formula & symmetry & system & method & result & measured \\
\hline
Si$_{7}$C & P-43m, #215 & - & PBE & lattice parameter a 5.201 Å; mass per unit volume 2.462 g/cc; ⟨d$_{NN}$⟩ 2.141 Å; shortest Si–neighbor distance in the first coordination shell 2.023 Å; largest Si–ligand distance in the first coordination shell 2.338 Å & - \\
Ba$_{2}$ZnBi$_{2}$ & Ibam, #72 & biaxial ε$_{∥}$ = -1.5%, (010) plane & PBE & lattice parameter a 7.270 Å; lattice parameter b 14.62 Å; c 7.087 Å; mass per unit volume 6.682 g/cc; ⟨d$_{NN}$⟩ 3.083 Å; shortest Zn–neighbor distance in the first coordination shell 2.878 Å & Ba2ZnBi2 (Ibam): a = 7.28, b = 14.325, c = 7.089 Å (200 K, diffraction, on the paper's own axes) \\
PtGe$_{2}$ & Pnnm, #58 & biaxial ε$_{∥}$ = -2%, (001) plane & r2SCAN & lattice parameter a 5.646 Å; lattice parameter b 6.091 Å; c 3.093 Å; mass per unit volume 10.63 g/cc; ⟨d$_{NN}$⟩ 2.489 Å; shortest Ge–neighbor distance in the first coordination shell 2.488 Å & PtGe2 (Pnnm): a = 5.779, b = 6.197, c = 2.914 Å (diffraction, on the paper's own axes) \\
W$_{2}$MoSi$_{6}$ & C222, #21 & biaxial ε$_{∥}$ = -0.5%, (001) plane & PBEsol & lattice parameter a 4.551 Å; lattice parameter b 7.890 Å; c 6.611 Å; mass per unit volume 8.844 g/cc; ⟨d$_{NN}$⟩ 2.558 Å; shortest W–neighbor distance in the first coordination shell 2.572 Å & - \\
MoTiSe$_{3}$Te & P2$_{1}$/m, #11 & uniaxially strained by -0.5% along [100] & rev-vdW-DF2 & lattice parameter a 6.179 Å; lattice parameter b 3.447 Å; mass per unit volume 6.328 g/cc; ⟨d$_{NN}$⟩ 2.582 Å; shortest Se–neighbor distance in the first coordination shell 2.518 Å; largest Se–ligand distance in the first coordination shell 2.574 Å & - \\
K$_{2}$W$_{3}$O$_{9}$ & P-3m1, #164 & - & PBEsol & lattice parameter a 5.493 Å; c 6.732 Å; mass per unit volume 7.304 g/cc; ⟨d$_{NN}$⟩ 2.050 Å; shortest O–neighbor distance in the first coordination shell 1.929 Å; largest O–ligand distance in the first coordination shell 1.956 Å & - \\
GeSi$_{5}$N$_{8}$ & F-43m, #216 & - & PBEsol & lattice parameter a 7.818 Å; mass per unit volume 4.519 g/cc; ⟨d$_{NN}$⟩ 1.834 Å & - \\
YLuO$_{3}$ & P3m1, #156 & biaxial ε$_{∥}$ = +1.2%, (0001) plane & PBE & lattice parameter a 3.661 Å; c 5.760 Å; mass per unit volume 7.746 g/cc; ⟨d$_{NN}$⟩ 2.262 Å; shortest O–neighbor distance in the first coordination shell 2.173 Å; largest O–ligand distance in the first coordination shell 2.581 Å & - \\
AlBN$_{2}$ & P3m1, #156 & - & PBEsol & lattice parameter a 2.851 Å; c 4.669 Å; mass per unit volume 3.324 g/cc; ⟨d$_{NN}$⟩ 1.641 Å; shortest B–neighbor distance in the first coordination shell 1.518 Å; largest B–ligand distance in the first coordination shell 1.518 Å & - \\
In$_{2}$Ga$_{2}$SeTe$_{3}$ & Fmm2, #42 & biaxial ε$_{∥}$ = -0.75%, (001) plane & LDA & lattice parameter a 6.446 Å; lattice parameter b 11.27 Å; c 11.54 Å; mass per unit volume 6.579 g/cc; ⟨d$_{NN}$⟩ 2.703 Å; shortest Ga–neighbor distance in the first coordination shell 2.432 Å & - \\
rock-salt GdBi & - & biaxial ε$_{∥}$ = +1.6%, (111) plane & PBEsol & lattice parameter a 6.325 Å; mass per unit volume 9.620 g/cc; ⟨d$_{NN}$⟩ 3.163 Å; shortest Bi–neighbor distance in the first coordination shell 3.163 Å; largest Bi–ligand distance in the first coordination shell 3.163 Å; ε$_{zz}$ (z normal to the (111) plane) -1.742 % & unstrained GdBi (rock salt, Fm-3m): a = 6.32 Å \\
Na$_{2}$NiTiO$_{4}$ & P2/m, #10 & biaxial ε$_{∥}$ = -0.75%, (100) plane & PBE & lattice parameter a 5.252 Å; lattice parameter b 3.019 Å; c 5.634 Å; mass per unit volume 4.232 g/cc; ⟨d$_{NN}$⟩ 2.091 Å; shortest Ti–neighbor distance in the first coordination shell 1.970 Å & unstrained Na2NiTiO4 (NaFeO2 type, R-3m): density = 4.29 g/cm³ (X-ray density) \\
ScGaAl2N4 & Pm & +0.75% uniaxial strain along [010] & PBEsol & lattice parameter a 5.089 Å; lattice parameter b 3.246 Å; c 5.619 Å; mass per unit volume 4.020 g/cc; ⟨d$_{NN}$⟩ 1.917 Å; shortest Sc–neighbor distance in the first coordination shell 2.024 Å & - \\
SiSn & R3m & - & PBEsol & lattice parameter a 4.238 Å; c 72.71 Å; mass per unit volume 4.526 g/cc; ⟨d$_{NN}$⟩ 2.594 Å; shortest Sn–neighbor distance in the first coordination shell 2.593 Å; largest Sn–ligand distance in the first coordination shell 2.611 Å & - \\
Co$_{2}$PdNi$_{2}$ & R-3m, #166 & under 5 GPa pressure & PBEsol & lattice parameter a 2.523 Å; c 30.45 Å; mass per unit volume 10.14 g/cc; ⟨d$_{NN}$⟩ 2.432 Å; shortest Ni–neighbor distance in the first coordination shell 2.409 Å; largest Ni–ligand distance in the first coordination shell 2.523 Å & - \\
MnS & P6$_{3}$/mmc, #194 & under 6 GPa pressure & PBE & lattice parameter a 3.360 Å; c 5.772 Å; mass per unit volume 5.119 g/cc; ⟨d$_{NN}$⟩ 2.418 Å; shortest Mn–neighbor distance in the first coordination shell 2.418 Å; largest Mn–ligand distance in the first coordination shell 2.418 Å & MnS (Fm-3m) at ambient pressure: density = 3990 kg/m³ (298 K) \\
L21 Ni$_{2}$MnGe & - & under 3 GPa pressure & PBEsol & lattice parameter a 5.686 Å; mass per unit volume 8.852 g/cc; ⟨d$_{NN}$⟩ 2.462 Å; average of the 8 shortest interatomic distances from the Mn site 2.462 Å & Ni2MnGe (L2_1 Heusler, cubic, Fm-3m) at ambient pressure: a = 5.822 Å (300 K, x-ray diffraction) \\
Pd$_{2}$Ni$_{2}$AuIn$_{5}$ & Pm, #6 & biaxial ε$_{∥}$ = +1%, (001) plane & PBEsol & lattice parameter a 5.435 Å; lattice parameter b 4.436 Å; c 7.615 Å; mass per unit volume 9.960 g/cc; ⟨d$_{NN}$⟩ 2.663 Å; shortest Ni–neighbor distance in the first coordination shell 2.608 Å & - \\
CdZnH$_{2}$F$_{2}$ & Cmmm, #65 & under 10 GPa pressure & PBEsol & lattice parameter a 5.696 Å; lattice parameter b 7.234 Å; c 2.999 Å; mass per unit volume 5.854 g/cc; ⟨d$_{NN}$⟩ 1.837 Å; shortest F–neighbor distance in the first coordination shell 1.917 Å & - \\
BaBeTe$_{2}$ & P3m1, #156 & - & PBEsol & lattice parameter a 4.370 Å; c 8.489 Å; mass per unit volume 4.749 g/cc; ⟨d$_{NN}$⟩ 2.663 Å & - \\
ilmenite-type CoTiO$_{3}$ & - & - & PBE+U & lattice parameter a 5.104 Å; c 14.02 Å & a = 5.066, c = 13.918 Å (ilmenite type, 298 K, X-ray diffraction) \\
RhIrO$_{4}$ & Pmn2$_{1}$, #31 & - & PBEsol & lattice parameter a 3.125 Å; lattice parameter b 8.947 Å; c 4.479 Å; mass per unit volume 9.525 g/cc; ⟨d$_{NN}$⟩ 1.943 Å; shortest Rh–neighbor distance in the first coordination shell 1.935 Å & - \\
Sr$_{2}$ZnTeO$_{6}$ & C2/m, #12 & biaxial ε$_{∥}$ = +1.5%, (001) plane & PBEsol & lattice parameter a 9.848 Å; lattice parameter b 5.689 Å; c 5.664 Å; mass per unit volume 6.020 g/cc; ⟨d$_{NN}$⟩ 2.073 Å; shortest Sr–neighbor distance in the first coordination shell 2.506 Å & Sr2ZnTeO6 (C2/m): b = 5.62 Å (room-temperature powder XRD, on the paper's own axes) \\
GaAl3N4 & P3m1 & +3% biaxial strain in the (0001) plane & PBEsol & lattice parameter a 3.224 Å; c 9.904 Å; mass per unit volume 3.851 g/cc; ⟨d$_{NN}$⟩ 1.917 Å; shortest N–neighbor distance in the first coordination shell 1.905 Å; largest N–ligand distance in the first coordination shell 1.976 Å & - \\
La$_{2}$FeAlO$_{6}$ & P4/mmm, #123 & under 1.5 GPa pressure & PBE & lattice parameter a 3.812 Å; c 7.692 Å; mass per unit volume 6.784 g/cc; ⟨d$_{NN}$⟩ 2.058 Å; shortest La–neighbor distance in the first coordination shell 2.696 Å; largest La–ligand distance in the first coordination shell 2.709 Å & - \\
WVSe$_{2}$Te$_{2}$ & - & two-dimensional structure & PBEsol & lattice parameter a 3.237 Å; lattice parameter b 6.097 Å; ⟨d$_{NN}$⟩ 2.572 Å; thickness d from the bottommost to the topmost atom 3.914 Å; shortest W–neighbor distance in the first coordination shell 2.494 Å; largest W–ligand distance in the first coordination shell 2.786 Å & - \\
La$_{2}$ScFeO$_{6}$ & R-3, #148 & - & PBEsol & lattice parameter a 5.562 Å; c 13.23 Å; mass per unit volume 6.672 g/cc; ⟨d$_{NN}$⟩ 2.026 Å & - \\
beta-Si$_{3}$N$_{4}$ & - & biaxial ε$_{∥}$ = +1.6%, (0001) plane & PBEsol & lattice parameter a 7.749 Å; c 2.893 Å; mass per unit volume 3.097 g/cc; ⟨d$_{NN}$⟩ 1.749 Å; shortest N–neighbor distance in the first coordination shell 1.748 Å; largest N–ligand distance in the first coordination shell 1.761 Å & unstrained Si3N4 (β, P63/m): a = 7.604 Å (X-ray diffraction), density = 3.1 g/cm³ (ceramic, hot-pressed) \\
LiMg$_{6}$InO$_{8}$ & P4/mmm, #123 & biaxial ε$_{∥}$ = -0.75%, (110) plane & PBE & lattice parameter a 4.297 Å; c 8.616 Å; mass per unit volume 4.129 g/cc; ⟨d$_{NN}$⟩ 2.079 Å; shortest Mg–neighbor distance in the first coordination shell 1.989 Å; largest Mg–ligand distance in the first coordination shell 2.319 Å & - \\
Mo3ReS8 & Imm2, orthorhombic & biaxially strained by -1% in the (010) plane & r2SCAN+D3(BJ) & lattice parameter a 3.132 Å; lattice parameter b 24.70 Å; c 5.447 Å; mass per unit volume 5.758 g/cc; ⟨d$_{NN}$⟩ 2.386 Å; shortest Mo–neighbor distance in the first coordination shell 2.393 Å & - \\
Sr$_{3}$Cr$_{2}$MoO$_{9}$ & P6$_{3}$/mmc, #194 & - & PBE+U & lattice parameter a 5.625 Å; c 13.94 Å & - \\
Ti2HfCN2 & I4/mmm & -4.5% uniaxial strain along [001] & r2SCAN & lattice parameter a 3.151 Å; c 12.41 Å; mass per unit volume 8.470 g/cc; ⟨d$_{NN}$⟩ 2.026 Å; shortest Ti–neighbor distance in the first coordination shell 1.985 Å; largest Ti–ligand distance in the first coordination shell 2.229 Å & - \\